DFT results

[MEAM (force field)] NiCoFeMn (Pmm2), -0.8% [100] uniaxial strain: strain-induced change in total energy = 0.427 meV atom⁻¹, uniaxial normal stress (compression negative) = -1.507 GPa
[SevenNet-l3i5 (machine-learned potential)] Sn3MgO4 (P4mm) (remark: doubtful: it includes the strain energy of another functional's geometry): formation enthalpy = -1.5 eV atom⁻¹
[AM05] defect chalcopyrite manganese thiogallate, magnetic ordering: ferromagnetic (remark: doubtful: it includes the strain energy of another functional's geometry): formation enthalpy = -0.6 eV atom⁻¹
[DFT-PBEsol] NiSnSb2 (R3m): volume per atom = 28 Å3/atom
[rev-vdW-DF2+U] cesium magnesium chloride (P63/mmc): calculated band gap E_g = 5.3 eV [observed: band gap = 8.5 eV]
[DFT-PBE] ordered In0.8Al0.2Sb (I-4): volume per atom = 35 Å3/atom
[DFT-PBEsol] Ti2Ta2Co5Ni (P4mm), +2% uniaxial strain along [001]: volume per atom = 13 Å3/atom
[DFT-PBE] ordered CGe0.5Si0.5 (C2/m), at 1.5 gigapascals: density of states within about 0.2 eV of the Fermi energy = 0.157 states/eV per atom
[DFT-PBE] AgIr (P-6m2): formation enthalpy = 0.4 eV atom⁻¹
[GFN1-xTB (tight binding)] GaAlIn2N4 (P3m1), -1.6% [11-20] uniaxial strain: volume per atom = 15 Å3/atom
[DFT-PBE] Sc2AlGaO6 (Cm), +1.2% biaxial strain in the (010) plane: maximum first-shell bond length around gallium = 1.959 Å, out-of-plane strain normal to (010) = -0.588 %
[WC] SnZrPb2O6 (I4mm) (remark: doubtful: it includes the strain energy of another functional's geometry): formation enthalpy = -2.0 eV atom⁻¹
[DFT-PBEsol] CuIn4AuSn4 (C2), -0.75% biaxial strain in the (001) plane (remark: doubtful: the k-mesh, or the interpolation on it, may be too coarse): density of states within about 0.2 eV of the Fermi energy = 0.391 states/eV per atom
[DFT-PBEsol] δ-molybdenum mononitride (P63mc), +1% biaxial strain parallel to (0001): volume per atom = 10 Å3/atom [observed: unstrained MoN (P63mc): volume = 10.01 Å³/atom (diffraction)]
[GFN1-xTB (tight binding)] Nb2S3Se (P3m1), at 1.5 GPa: density of states within about 0.2 eV of the Fermi energy = 1.446 states/eV per atom
[PET-OMat-S (machine-learned potential)] Sn2SiGeSe8, sheet, +2.4% in-plane biaxial strain: strain-induced change in total energy = 11.03 meV atom⁻¹, avg. in-plane σ_2D (tension > 0) = 1.741 N/m